Relaxed structures from a DFT study of Pt on Dy's site in Dy2O3 (Ia-3)

They can include metastable forms and reference structures, such as a clean host or a free molecule. Learned potentials proposed many of the starting structures, and made any amorphous part.

A periodic cell (Dy31O48Pt, charge +1), relaxed in r2SCAN:
80
Lattice="0 0 -10.5989 0 10.5989 0 10.5989 0 0" pbc="T T T"
Dy 7.965 2.269 -10.582
Dy 2.643 2.979 -10.562
O 9.227 9.307 -9.697
O 3.828 1.378 -9.558
O 6.814 3.92 -9.558
O 1.496 6.706 -9.562
O 9.693 1.37 -9.311
O 1.043 3.829 -9.223
O 6.351 6.816 -9.243
O 4.196 9.109 -9.234
O 1.29 9.695 -9.231
O 6.705 1.039 -9.104
O 3.921 4.248 -9.104
O 9.229 6.401 -9.111
Dy 5.317 2.656 -8.291
Dy 0.019 7.965 -8.331
Dy 2.979 0.041 -7.958
Dy 7.613 5.314 -7.955
Dy 8.328 10.579 -7.968
Dy 2.31 5.318 -7.945
Dy 0.039 2.643 -7.621
Dy 5.282 7.952 -7.617
O 1.377 1.043 -6.773
O 9.24 4.246 -6.819
O 3.921 6.353 -6.789
O 6.677 9.555 -6.818
O 4.248 1.497 -6.679
O 6.352 3.811 -6.679
O 1.042 6.815 -6.68
O 9.558 9.1 -6.709
O 9.107 1.368 -6.403
O 1.496 3.922 -6.353
O 6.786 6.676 -6.356
O 3.781 9.241 -6.355
Dy 5.298 0 -5.303
Dy 10.597 0 -5.302
Dy 2.655 2.31 -5.284
Dy 7.951 2.984 -5.317
Dy -0.001 5.299 -5.302
Dy 5.298 5.299 -5.302
Dy 2.645 7.614 -5.287
Dy 7.941 8.288 -5.32
O 9.101 6.676 -4.251
O 6.815 1.358 -4.25
O 3.81 3.922 -4.248
O 1.489 9.231 -4.2
O 1.038 1.498 -3.895
O 9.555 3.783 -3.923
O 4.244 6.787 -3.925
O 6.349 9.101 -3.925
O 3.92 1.043 -3.787
O 6.675 4.245 -3.814
O 1.357 6.352 -3.784
O 9.219 9.555 -3.831
Dy 5.314 2.646 -2.987
Dy 10.559 7.955 -2.982
Dy 8.286 5.281 -2.659
Dy 2.269 0.021 -2.636
Dy 2.984 5.284 -2.649
Dy 7.616 10.558 -2.646
Dy 10.578 2.633 -2.272
Dy 5.28 7.942 -2.313
O 1.367 4.198 -1.493
O 6.675 6.349 -1.5
O 3.891 9.559 -1.5
O 9.307 0.903 -1.374
O 6.4 1.491 -1.37
O 4.246 3.782 -1.36
O 9.554 6.77 -1.381
O 0.902 9.231 -1.292
O 9.1 3.893 -1.043
O 3.783 6.677 -1.046
O 6.769 9.22 -1.046
O 1.368 1.289 -0.906
Dy 5.298 0 -0.003
Pt 10.595 0 -0.001
Dy 5.298 5.299 -0.002
Dy 10.598 5.299 -0.003
Dy 7.953 7.618 -0.043
Dy 2.632 8.328 -0.023

A periodic cell (Dy31O48Pt, charge +3, atomic moments summing to 1.9 μB), relaxed in r2SCAN with forces of up to 0.16 eV/Å left:
80
Lattice="0 0 -10.5989 0 10.5989 0 10.5989 0 0" pbc="T T T"
Dy 7.935 2.291 -10.58
Dy 2.666 3.001 -10.544
O 9.259 9.344 -9.766
O 3.83 1.381 -9.56
O 6.818 3.913 -9.563
O 1.495 6.723 -9.56
O 9.764 1.336 -9.345
O 1.253 9.767 -9.265
O 1.04 3.831 -9.22
O 6.349 6.811 -9.246
O 4.174 9.107 -9.236
O 6.721 1.041 -9.105
O 3.921 4.248 -9.103
O 9.232 6.422 -9.11
Dy 5.322 2.662 -8.282
Dy 0.018 7.935 -8.309
Dy 3 0.057 -7.933
Dy 2.318 5.324 -7.939
Dy 7.618 5.32 -7.948
Dy 8.305 10.581 -7.937
Dy 0.056 2.667 -7.6
Dy 5.276 7.944 -7.622
O 1.38 1.041 -6.771
O 9.243 4.249 -6.814
O 3.918 6.356 -6.787
O 6.683 9.559 -6.822
O 4.247 1.498 -6.679
O 6.355 3.814 -6.682
O 1.038 6.819 -6.687
O 9.555 9.102 -6.725
O 9.107 1.366 -6.425
O 1.497 3.921 -6.353
O 6.783 6.679 -6.359
O 3.786 9.244 -6.352
Dy 5.298 0 -5.302
Dy 10.598 -0.001 -5.302
Dy 2.661 2.319 -5.277
Dy 7.944 2.979 -5.324
Dy 5.298 5.299 -5.302
Dy 10.598 5.298 -5.302
Dy 2.653 7.619 -5.281
Dy 7.935 8.279 -5.326
O 6.81 1.354 -4.251
O 9.1 6.676 -4.251
O 3.813 3.919 -4.245
O 1.49 9.233 -4.178
O 1.041 1.496 -3.878
O 9.559 3.779 -3.916
O 4.241 6.783 -3.922
O 6.349 9.101 -3.925
O 3.913 1.039 -3.782
O 6.678 4.242 -3.817
O 1.353 6.35 -3.79
O 9.217 9.557 -3.834
Dy 5.319 2.653 -2.982
Dy 10.54 7.931 -3.004
Dy 2.291 0.019 -2.667
Dy 2.978 5.278 -2.657
Dy 8.278 5.275 -2.665
Dy 7.596 10.54 -2.67
Dy 10.58 2.663 -2.294
Dy 5.274 7.936 -2.322
O 1.364 4.176 -1.494
O 6.675 6.35 -1.5
O 3.875 9.557 -1.499
O 6.423 1.492 -1.368
O 4.248 3.788 -1.357
O 9.556 6.767 -1.384
O 9.344 0.832 -1.339
O 0.833 9.262 -1.258
O 9.101 3.875 -1.044
O 3.778 6.684 -1.041
O 6.766 9.217 -1.044
O 1.337 1.255 -0.837
Dy 7.931 7.597 -0.061
Dy 5.298 0 -0.003
Pt 10.597 0 -0.003
Dy 5.298 5.299 -0.002
Dy 10.597 5.299 -0.002
Dy 2.662 8.307 -0.022

A periodic cell (Dy31O48Pt, charge -1), relaxed in r2SCAN with forces of up to 0.15 eV/Å left:
80
Lattice="0 0 -10.5989 0 10.5989 0 10.5989 0 0" pbc="T T T"
Dy 7.923 2.338 -10.562
Dy 2.617 2.955 -10.571
O 3.796 1.379 -9.554
O 6.747 3.95 -9.55
O 1.497 6.68 -9.556
O 9.173 9.362 -9.636
O 1.334 9.638 -9.269
O 1.046 3.827 -9.212
O 6.363 6.82 -9.243
O 4.251 9.122 -9.214
O 6.598 1.024 -9.092
O 3.9 4.248 -9.116
O 9.232 6.398 -9.114
O 9.171 1.925 -8.922
Dy 0.012 8.018 -8.358
Dy 5.284 2.651 -8.286
Dy 2.961 0.02 -7.984
Dy 8.322 0.106 -7.979
Dy 7.614 5.298 -7.957
Dy 2.302 5.313 -7.948
Dy 10.586 2.686 -7.57
Dy 5.311 7.975 -7.62
O 1.37 1.046 -6.787
O 9.215 4.296 -6.755
O 3.94 6.349 -6.815
O 6.686 9.58 -6.805
O 4.234 1.497 -6.669
O 6.341 3.808 -6.671
O 1.034 6.826 -6.705
O 9.559 9.125 -6.72
O 6.793 6.677 -6.359
O 3.802 9.232 -6.368
O 1.527 3.959 -6.312
O 9.113 1.378 -6.239
Dy -0.001 0 -5.302
Dy 5.298 0 -5.302
Dy 2.636 2.289 -5.269
Dy 7.952 2.993 -5.283
Dy 5.298 5.299 -5.303
Dy 10.597 5.299 -5.302
Dy 2.646 7.606 -5.322
Dy 7.961 8.309 -5.334
O 1.485 9.222 -4.365
O 9.069 6.641 -4.291
O 6.795 1.367 -4.237
O 3.802 3.923 -4.245
O 1.036 1.474 -3.883
O 9.565 3.773 -3.898
O 1.381 6.302 -3.851
O 4.255 6.791 -3.935
O 6.365 9.103 -3.934
O 3.91 1.017 -3.799
O 6.656 4.251 -3.791
O 9.227 9.55 -3.816
Dy 5.286 2.624 -2.985
Dy 0.013 7.912 -3.033
Dy 8.294 5.285 -2.656
Dy 2.98 5.302 -2.648
Dy 2.276 10.491 -2.622
Dy 7.637 10.58 -2.62
Dy 5.311 7.949 -2.319
Dy 10.583 2.579 -2.244
O 1.429 8.669 -1.679
O 1.363 4.198 -1.492
O 6.694 6.349 -1.49
O 4.001 9.574 -1.51
O 6.345 1.477 -1.391
O 4.23 3.778 -1.361
O 9.549 6.771 -1.393
O 9.265 0.958 -1.331
O 3.849 6.648 -1.054
O 6.801 9.22 -1.053
O 1.421 1.235 -0.964
O 9.098 3.918 -1.048
Dy 5.299 -0.001 -0.002
Dy 5.297 5.298 -0.003
Dy 10.597 5.3 -0.003
Dy 7.977 7.643 -0.033
Dy 2.673 8.258 -0.041
Pt 0 10.597 0

A periodic cell (Dy31O48Pt, charge -3), relaxed in r2SCAN with forces of up to 0.20 eV/Å left:
80
Lattice="0 0 -10.5989 0 10.5989 0 10.5989 0 0" pbc="T T T"
Dy 7.937 7.603 -10.592
Dy 2.623 8.297 -10.564
Dy 2.632 2.963 -10.543
Pt 1.272 0.259 -10.265
O 3.974 1.469 -9.553
O 6.784 3.917 -9.578
O 1.476 6.656 -9.546
O 8.862 9.052 -9.334
O 1.053 3.846 -9.211
O 6.318 6.764 -9.227
O 4.301 9.128 -9.212
O 6.66 1.008 -9.122
O 9.317 1.718 -9.087
O 3.937 4.277 -9.074
O 9.202 6.255 -9.132
O 1.378 9.384 -8.843
Dy 5.353 2.642 -8.301
Dy 10.498 7.944 -8.285
Dy 8.314 0.029 -8.002
Dy 2.999 0.067 -8.008
Dy 2.293 5.311 -7.953
Dy 7.606 5.265 -7.97
Dy 0.012 2.603 -7.653
Dy 5.317 7.974 -7.613
O 1.397 1.048 -6.755
O 9.226 4.242 -6.796
O 3.934 6.349 -6.802
O 6.669 9.577 -6.782
O 4.267 1.519 -6.661
O 1.019 6.775 -6.674
O 6.363 3.807 -6.65
O 9.558 9.092 -6.615
O 6.795 6.663 -6.356
O 3.81 9.218 -6.351
O 9.128 1.375 -6.278
O 1.518 3.933 -6.332
Dy 2.631 2.288 -5.281
Dy 7.965 2.976 -5.286
Dy 5.294 5.295 -5.3
Dy 10.593 5.276 -5.323
Dy 2.632 7.607 -5.332
Dy 7.943 8.299 -5.309
Dy 0.002 10.594 -5.297
Dy 5.275 10.586 -5.304
O 6.756 1.371 -4.279
O 9.064 6.634 -4.295
O 1.483 9.21 -4.321
O 3.792 3.933 -4.25
O 6.319 9.077 -3.955
O 1.029 1.483 -3.941
O 9.551 3.818 -3.937
O 4.243 6.796 -3.941
O 3.899 1.015 -3.804
O 6.652 4.242 -3.796
O 1.371 6.303 -3.848
O 9.21 9.529 -3.802
Dy 5.261 2.624 -2.991
Dy 10.595 7.915 -3.025
Dy 7.605 0.01 -2.657
Dy 8.282 5.294 -2.651
Dy 2.98 5.314 -2.627
Dy 2.281 10.506 -2.595
Dy 10.579 2.638 -2.32
Dy 5.301 7.941 -2.314
O 9.07 1.255 -1.728
O 1.284 8.759 -1.573
O 1.379 4.303 -1.48
O 6.646 6.307 -1.517
O 3.999 9.542 -1.542
O 6.268 1.47 -1.399
O 4.243 3.804 -1.374
O 9.524 6.794 -1.398
O 1.592 1.515 -1.24
O 6.808 9.204 -1.074
O 9.101 3.976 -1.042
O 3.82 6.669 -1.03
Dy 7.987 2.281 -0.05
Dy 0.005 5.311 -0.017
Dy 5.287 5.282 -0.005
Dy 5.301 10.596 -0.015

A periodic cell (Dy31O48Pt, charge -2, atomic moments summing to 1 μB), relaxed in r2SCAN:
80
Lattice="0 0 -10.5989 0 10.5989 0 10.5989 0 0" pbc="T T T"
Dy 7.944 7.611 -10.598
Dy 2.659 3.009 -10.548
Pt 1.082 0.31 -10.205
O 3.914 1.438 -9.555
O 6.785 3.918 -9.577
O 1.475 6.678 -9.548
O 8.885 9.065 -9.348
O 1.06 3.847 -9.213
O 6.323 6.774 -9.235
O 4.256 9.129 -9.214
O 6.652 1.016 -9.115
O 9.348 1.686 -9.1
O 3.934 4.273 -9.09
O 9.212 6.261 -9.126
O 1.345 9.458 -8.901
Dy 5.344 2.645 -8.308
Dy 10.491 7.929 -8.293
Dy 8.306 0.023 -7.995
Dy 3.022 0.062 -7.96
Dy 7.605 5.267 -7.967
Dy 2.294 5.317 -7.95
Dy 0.003 2.617 -7.641
Dy 5.314 7.967 -7.62
O 1.396 1.048 -6.76
O 9.223 4.246 -6.793
O 3.935 6.349 -6.803
O 6.667 9.566 -6.786
O 4.263 1.513 -6.667
O 6.356 3.8 -6.661
O 1.02 6.778 -6.68
O 9.564 9.093 -6.625
O 6.794 6.663 -6.36
O 3.81 9.223 -6.35
O 9.128 1.375 -6.283
O 1.519 3.935 -6.334
Dy 2.635 2.295 -5.28
Dy 7.962 2.977 -5.29
Dy 5.301 5.295 -5.301
Dy 10.593 5.28 -5.32
Dy 2.635 7.599 -5.332
Dy 7.946 8.293 -5.309
Dy 5.295 10.587 -5.302
Dy 10.591 10.594 -5.298
O 6.767 1.369 -4.274
O 9.069 6.634 -4.289
O 1.489 9.21 -4.329
O 3.799 3.929 -4.25
O 6.324 9.08 -3.952
O 1.05 1.474 -3.918
O 9.56 3.805 -3.93
O 4.244 6.793 -3.938
O 3.909 1.013 -3.809
O 6.66 4.241 -3.8
O 1.371 6.305 -3.841
O 9.215 9.529 -3.804
Dy 5.277 2.624 -2.992
Dy 10.595 7.917 -3.017
Dy 7.617 0.011 -2.651
Dy 8.284 5.294 -2.651
Dy 2.291 10.494 -2.657
Dy 2.984 5.306 -2.642
Dy 10.575 2.639 -2.329
Dy 5.305 7.948 -2.317
O 9.092 1.245 -1.709
O 1.285 8.798 -1.57
O 1.391 4.262 -1.479
O 6.649 6.317 -1.524
O 3.98 9.553 -1.52
O 6.277 1.469 -1.39
O 4.25 3.807 -1.376
O 9.533 6.793 -1.394
O 1.589 1.426 -1.151
O 6.803 9.208 -1.07
O 9.107 3.971 -1.041
O 3.816 6.667 -1.034
Dy 7.991 2.279 -0.044
Dy 0.004 5.305 -0.02
Dy 5.306 5.287 -0.012
Dy 2.642 8.266 -0.008
Dy 5.315 10.594 -0.01

A periodic cell (Dy31O48Pt, atomic moments summing to 0.9 μB), relaxed in r2SCAN:
80
Lattice="0 0 -10.5989 0 10.5989 0 10.5989 0 0" pbc="T T T"
Dy 2.628 2.97 -10.572
Dy 2.629 8.325 -10.566
O 9.235 9.283 -9.666
O 3.819 1.372 -9.554
O 6.806 3.921 -9.568
O 1.505 6.654 -9.563
O 9.657 1.402 -9.332
O 1.044 3.812 -9.222
O 6.356 6.809 -9.239
O 4.273 9.107 -9.227
O 6.71 1.04 -9.116
O 3.924 4.241 -9.105
O 9.222 6.373 -9.12
O 1.451 9.47 -8.993
Dy 5.321 2.647 -8.3
Dy 0.033 7.949 -8.301
Dy 7.614 5.304 -7.967
Dy 8.341 10.581 -7.993
Dy 3 0.007 -7.941
Dy 2.313 5.299 -7.947
Dy 0.032 2.631 -7.632
Dy 5.301 7.95 -7.611
O 1.382 1.047 -6.774
O 9.24 4.242 -6.822
O 3.925 6.348 -6.791
O 6.686 9.561 -6.823
O 4.269 1.513 -6.66
O 6.352 3.809 -6.681
O 1.051 6.79 -6.665
O 9.557 9.101 -6.696
O 9.108 1.367 -6.4
O 1.491 3.914 -6.351
O 6.798 6.668 -6.353
O 3.805 9.228 -6.334
Dy 5.298 0 -5.302
Dy 10.597 0 -5.302
Dy 2.653 2.305 -5.287
Dy 7.949 2.986 -5.317
Dy 5.298 5.299 -5.302
Dy 10.598 5.299 -5.302
Dy 2.647 7.612 -5.287
Dy 7.943 8.293 -5.317
O 6.791 1.371 -4.269
O 3.798 3.93 -4.251
O 9.106 6.684 -4.253
O 1.488 9.232 -4.204
O 1.04 1.498 -3.908
O 9.545 3.808 -3.939
O 4.245 6.788 -3.922
O 6.328 9.085 -3.944
O 3.91 1.038 -3.781
O 6.671 4.25 -3.813
O 1.356 6.356 -3.781
O 9.214 9.552 -3.83
Dy 5.295 2.648 -2.992
Dy 10.564 7.967 -2.972
Dy 8.283 5.299 -2.657
Dy 7.596 10.591 -2.662
Dy 2.255 0.017 -2.611
Dy 2.982 5.294 -2.637
Dy 10.563 2.649 -2.303
Dy 5.276 7.952 -2.304
O 9.145 1.129 -1.611
O 1.375 4.225 -1.484
O 6.672 6.357 -1.499
O 3.887 9.559 -1.488
O 6.324 1.491 -1.377
O 4.24 3.79 -1.364
O 9.552 6.786 -1.382
O 0.939 9.196 -1.272
O 9.091 3.944 -1.041
O 3.79 6.677 -1.036
O 6.778 9.226 -1.05
O 1.361 1.315 -0.938
Dy 5.298 -0.001 -0.003
Pt 10.597 0 -0.003
Dy 7.968 2.273 -0.037
Dy 5.298 5.299 -0.002
Dy 10.597 5.299 -0.003
Dy 7.968 7.627 -0.031

A periodic cell (Dy31O48Pt, charge +2, atomic moments summing to 0.9 μB), relaxed in r2SCAN with forces of up to 0.19 eV/Å left:
80
Lattice="0 0 -10.5989 0 10.5989 0 10.5989 0 0" pbc="T T T"
Dy 7.947 2.281 -10.581
Dy 2.656 2.991 -10.55
O 9.249 9.329 -9.738
O 3.83 1.379 -9.559
O 6.817 3.917 -9.56
O 1.495 6.715 -9.56
O 9.733 1.349 -9.332
O 1.269 9.734 -9.252
O 1.041 3.831 -9.222
O 6.349 6.815 -9.245
O 4.183 9.107 -9.235
O 6.715 1.041 -9.105
O 3.921 4.248 -9.104
O 9.231 6.415 -9.11
Dy 5.319 2.66 -8.286
Dy 0.019 7.949 -8.32
Dy 7.614 5.319 -7.95
Dy 8.316 10.579 -7.951
Dy 2.99 0.051 -7.944
Dy 2.314 5.32 -7.941
Dy 0.05 2.657 -7.609
Dy 5.279 7.947 -7.618
O 1.378 1.042 -6.77
O 9.241 4.248 -6.817
O 3.918 6.355 -6.787
O 6.68 9.557 -6.821
O 4.248 1.497 -6.679
O 6.354 3.814 -6.682
O 1.04 6.818 -6.684
O 9.556 9.102 -6.719
O 9.106 1.367 -6.417
O 1.496 3.922 -6.352
O 6.784 6.679 -6.357
O 3.783 9.242 -6.353
Dy 5.298 0 -5.302
Dy 10.598 0 -5.302
Dy 2.659 2.314 -5.281
Dy 7.947 2.983 -5.321
Dy 5.298 5.299 -5.302
Dy 10.598 5.299 -5.302
Dy 2.65 7.615 -5.283
Dy 7.938 8.284 -5.323
O 6.814 1.356 -4.251
O 9.101 6.676 -4.252
O 3.813 3.919 -4.247
O 1.49 9.232 -4.187
O 1.04 1.496 -3.885
O 9.556 3.78 -3.92
O 4.243 6.784 -3.922
O 6.349 9.101 -3.925
O 3.916 1.041 -3.783
O 6.678 4.244 -3.817
O 1.355 6.35 -3.786
O 9.218 9.557 -3.834
Dy 5.317 2.651 -2.986
Dy 10.546 7.941 -2.995
Dy 2.28 0.02 -2.653
Dy 2.982 5.279 -2.654
Dy 8.283 5.278 -2.663
Dy 7.606 10.547 -2.66
Dy 10.577 2.65 -2.284
Dy 5.277 7.938 -2.318
O 1.366 4.183 -1.494
O 6.676 6.35 -1.499
O 3.882 9.557 -1.499
O 9.327 0.864 -1.352
O 6.414 1.491 -1.369
O 4.247 3.784 -1.359
O 9.556 6.768 -1.382
O 0.863 9.249 -1.273
O 9.101 3.883 -1.044
O 3.779 6.681 -1.044
O 6.767 9.219 -1.044
O 1.347 1.269 -0.866
Dy 7.94 7.606 -0.054
Dy 5.298 0 -0.003
Pt 10.598 0 -0.003
Dy 5.298 5.299 -0.002
Dy 10.597 5.299 -0.003
Dy 2.649 8.317 -0.022

A periodic cell (Dy31O48Pt, charge +1), relaxed in r2SCAN with forces of up to 0.20 eV/Å left:
80
Lattice="0 0 -10.5989 0 10.5989 0 10.5989 0 0" pbc="T T T"
Dy 0.049 0.056 -10.577
Dy 7.953 7.639 -10.584
Dy 2.669 8.328 -10.576
O 6.784 3.936 -9.554
O 1.501 6.704 -9.551
O 3.589 1.331 -9.507
O 9.18 9.249 -9.549
O 9.553 1.506 -9.222
O 1.02 3.834 -9.235
O 6.296 6.842 -9.223
O 6.658 1.062 -9.113
O 3.915 4.242 -9.111
O 9.216 6.375 -9.083
O 4.255 9.293 -9.1
O 1.556 9.622 -9.01
Dy 5.284 2.648 -8.31
Dy 0.036 7.96 -8.274
Dy 8.298 0.001 -7.951
Dy 2.303 5.298 -7.95
Dy 7.604 5.3 -7.952
Pt 3.063 10.598 -7.951
Dy 0.037 2.64 -7.629
Dy 5.284 7.952 -7.592
O 1.558 0.98 -6.897
O 4.256 1.305 -6.804
O 9.216 4.225 -6.819
O 3.915 6.357 -6.792
O 6.658 9.537 -6.788
O 6.296 3.758 -6.68
O 1.02 6.765 -6.669
O 9.552 9.093 -6.68
O 9.181 1.35 -6.352
O 1.501 3.895 -6.35
O 3.584 9.266 -6.399
O 6.784 6.663 -6.348
Dy 2.671 2.271 -5.327
Dy 7.952 2.96 -5.32
Dy 5.29 5.298 -5.299
Dy 10.584 5.274 -5.298
Dy 2.602 7.583 -5.296
Dy 7.961 8.278 -5.301
Dy 0.051 10.542 -5.327
Dy 5.297 10.55 -5.293
O 6.776 1.34 -4.287
O 3.8 3.912 -4.272
O 9.104 6.667 -4.249
O 1.495 9.203 -4.206
O 1.062 1.497 -3.992
O 9.528 3.788 -3.943
O 4.243 6.803 -3.929
O 6.348 9.086 -3.924
O 3.933 1.033 -3.836
O 6.67 4.242 -3.82
O 1.351 6.33 -3.8
O 9.246 9.563 -3.823
Dy 5.297 2.651 -3.007
Dy 10.593 7.944 -2.966
Dy 2.315 0 -2.652
Dy 7.622 0 -2.652
Dy 2.985 5.299 -2.653
Dy 8.276 5.3 -2.652
Dy 10.594 2.656 -2.338
Dy 5.296 7.948 -2.297
O 9.246 1.037 -1.482
O 1.352 4.269 -1.504
O 6.67 6.358 -1.484
O 3.933 9.567 -1.467
O 6.348 1.514 -1.38
O 4.243 3.796 -1.375
O 9.529 6.811 -1.361
O 1.061 9.102 -1.313
O 1.495 1.396 -1.098
O 9.105 3.932 -1.055
O 3.799 6.687 -1.032
O 6.777 9.259 -1.019
Dy 5.297 0.05 -0.009
Dy 7.962 2.321 -0.003
Dy 2.602 3.015 -0.008
Dy 5.291 5.301 -0.005
Dy 10.583 5.325 -0.005

A periodic cell (Dy31O48Pt, charge +3, atomic moments summing to 1.8 μB), relaxed in r2SCAN with forces of up to 0.30 eV/Å left:
80
Lattice="0 0 -10.5989 0 10.5989 0 10.5989 0 0" pbc="T T T"
Dy 7.967 7.63 -10.589
O 6.785 3.937 -9.538
O 1.496 6.724 -9.54
O 9.191 9.245 -9.547
O 3.397 1.274 -9.365
O 9.542 1.504 -9.23
O 1.016 3.855 -9.241
O 6.299 6.845 -9.231
O 6.635 1.067 -9.114
O 3.916 4.195 -9.106
O 9.216 6.377 -9.078
O 4.239 9.336 -9.09
O 1.585 9.641 -8.963
Dy 5.324 2.674 -8.273
Dy 0.009 7.934 -8.258
Pt 3.014 0.002 -7.952
Dy 8.296 0.001 -7.951
Dy 2.304 5.299 -7.951
Dy 7.616 5.299 -7.95
Dy 0.008 2.665 -7.646
Dy 5.324 7.925 -7.631
O 1.587 0.964 -6.942
O 4.241 1.261 -6.814
O 9.216 4.222 -6.823
O 3.916 6.404 -6.796
O 6.634 9.533 -6.789
O 6.3 3.754 -6.671
O 1.016 6.744 -6.662
O 9.542 9.095 -6.674
O 3.387 9.322 -6.544
O 9.191 1.354 -6.356
O 1.497 3.877 -6.362
O 6.784 6.663 -6.363
Dy 5.374 0 -5.256
Dy 2.676 2.293 -5.304
Dy 7.968 2.969 -5.313
Dy 5.297 5.307 -5.292
Dy 10.58 5.263 -5.298
Dy 2.573 7.551 -5.277
Dy 7.962 8.26 -5.302
Dy 0.012 10.537 -5.299
O 6.794 1.34 -4.29
O 3.805 3.915 -4.273
O 9.114 6.665 -4.247
O 1.523 9.208 -4.228
O 1.075 1.495 -3.993
O 9.535 3.784 -3.937
O 4.241 6.806 -3.933
O 6.361 9.098 -3.92
O 3.952 1.035 -3.845
O 6.672 4.243 -3.824
O 1.364 6.329 -3.807
O 9.262 9.562 -3.82
Dy 5.302 2.665 -2.994
Dy 10.597 7.936 -2.958
Dy 2.338 0 -2.652
Dy 3.001 5.299 -2.652
Dy 8.276 5.3 -2.651
Dy 7.642 10.598 -2.651
Dy 10.597 2.663 -2.345
Dy 5.302 7.934 -2.309
O 9.262 1.039 -1.485
O 1.364 4.27 -1.495
O 6.671 6.356 -1.479
O 3.952 9.564 -1.461
O 6.36 1.502 -1.384
O 4.242 3.792 -1.37
O 9.534 6.817 -1.366
O 1.076 9.104 -1.312
O 1.523 1.391 -1.077
O 9.115 3.934 -1.056
O 3.805 6.684 -1.031
O 6.794 9.259 -1.014
Dy 5.372 0.001 -0.048
Dy 0.012 0.06 -0.005
Dy 7.961 2.338 -0.002
Dy 2.574 3.046 -0.027
Dy 5.297 5.293 -0.012
Dy 10.58 5.335 -0.006
Dy 2.677 8.307 0

A periodic cell (Dy31O48Pt, charge -1), relaxed in r2SCAN:
80
Lattice="0 0 -10.5989 0 10.5989 0 10.5989 0 0" pbc="T T T"
Dy 5.28 5.325 -10.588
Dy 10.578 5.289 -10.592
Dy 7.949 7.614 -10.595
Dy 5.251 0.015 -10.52
O 3.984 1.549 -9.785
O 6.795 3.958 -9.57
O 1.474 6.683 -9.562
O 9.11 9.234 -9.57
O 9.542 1.511 -9.25
O 1.032 3.794 -9.232
O 6.331 6.843 -9.212
O 1.308 9.722 -9.228
O 6.695 1.027 -9.078
O 3.909 4.308 -9.108
O 9.241 6.377 -9.092
O 4.029 8.996 -9.053
Dy 5.262 2.626 -8.311
Dy 0.042 7.994 -8.285
Dy 2.286 5.288 -7.96
Dy 8.313 10.587 -7.957
Dy 7.623 5.303 -7.948
Pt 2.636 9.853 -7.721
Dy 0.061 2.562 -7.629
Dy 5.294 7.95 -7.541
O 9.278 4.199 -6.854
O 1.465 0.753 -6.795
O 3.906 6.34 -6.788
O 6.705 9.551 -6.802
O 6.414 3.858 -6.698
O 1.007 6.731 -6.684
O 9.542 9.066 -6.668
O 4.483 1.741 -6.496
O 9.157 1.348 -6.351
O 1.516 3.829 -6.372
O 6.783 6.667 -6.327
O 3.909 9.269 -6.159
Dy 5.358 0.087 -5.343
Dy 2.72 2.234 -5.34
Dy 7.957 2.98 -5.332
Dy 0.01 5.251 -5.322
Dy 5.282 5.256 -5.318
Dy 2.622 7.619 -5.334
Dy 7.942 8.278 -5.287
Dy 0.031 10.528 -5.293
O 9.105 6.634 -4.276
O 6.855 1.394 -4.21
O 3.782 3.904 -4.247
O 1.494 9.19 -4.213
O 1.042 1.468 -3.952
O 9.536 3.795 -3.95
O 4.25 6.793 -3.944
O 6.354 9.111 -3.922
O 3.949 1.025 -3.766
O 6.662 4.247 -3.815
O 1.37 6.323 -3.841
O 9.221 9.512 -3.779
Dy 5.3 2.643 -2.973
Dy 10.594 7.914 -2.999
Dy 2.993 5.307 -2.669
Dy 8.272 5.291 -2.661
Dy 2.314 10.598 -2.65
Dy 7.591 10.584 -2.633
Dy -0.001 2.659 -2.345
Dy 5.286 7.966 -2.317
O 9.197 1.089 -1.531
O 1.348 4.286 -1.527
O 6.66 6.352 -1.503
O 4.267 3.855 -1.394
O 9.541 6.781 -1.377
O 1.007 9.101 -1.392
O 3.913 9.544 -1.442
O 6.32 1.459 -1.345
O 1.475 1.396 -1.093
O 9.088 3.928 -1.057
O 3.784 6.695 -1.051
O 6.781 9.211 -1.028
Dy 10.56 0.041 -0.069
Dy 7.918 2.316 -0.001
Dy 2.664 3 -0.025
Dy 2.595 8.296 -0.023
